- In, (001)-oriented slab, film thickness ~7 Å: LDA calculated band gap 0.0 eV
- MgCdAlIn₃S₈ (space group R3m, no. 160): r²SCAN volume 22 Å³/atom
- ZrSSe (space group P1), Ga substituting for Zr (next to 3 S and 3 Se), 1 in 12: LDA (remark: doubtful: it includes the strain energy of another functional's geometry) substitution energy 4.2 eV
- Co₃Ge₂ (space group P6̄m2, no. 187): MACE-MPA-0 (machine-learned potential) energy of formation -0.1 eV/atom
- Al₂B₃N₄P (space group Cm, no. 8), neutral N monovacancy (VN) (next to 4 B), 30-atom simulation cell: PBEsol mean outward shift of the defect site's first shell of neighbours 0.223 Å, largest shift of a host atom 0.340 Å
- OsO₂ (space group P4₂/mnm, no. 136), Bi atom occupying an Os lattice site (BiOs), substituted fraction x = 1/8: PET-MAD-S 1.6 (machine-learned potential) substitution energy 0.7 eV
- wurtzite InP (space group P63mc), (10-10) surface, 14.3 Å film: LDA calculated band gap 0.9 eV; vs expt.: InP (P63mc): band gap = 1.42 eV (nanostructure, 300 K, photoluminescence)
- NiFe (space group Fmmm, no. 69), neutral Ni antisite on the Fe site (NiFe) (next to 6 Fe and 6 Ni), 32-atom simulation cell: PBEsol mean outward shift of the defect site's first shell of neighbours -0.008 Å, largest shift of a host atom 0.023 Å
- ordered Ga₀.₂Al₀.₈As (space group R3m, no. 160), S atom occupying an As lattice site (SAs) (site 2 of 5), substituted fraction x = 1/15: r²SCAN calculated widest gap near the Fermi level 1.617 eV, calculated gap between filled and empty levels 0.000 eV
- YSc2In2N5 (space group Immm), (010) surface, 4.7 Å film: PBEsol calculated band gap 0.9 eV
- HfTiS2Se2 (space group Cm), sheet, 2 layers: PBE+D3(BJ) cleavage energy 0.5 J/m2
- ordered Sn₀.₅Ge₀.₂₅Si₀.₂₅ (space group R3m, no. 160), (112̄0) face, H-passivated thin film, t = 8.6 Å: optB86b-vdW electron affinity 3.7 eV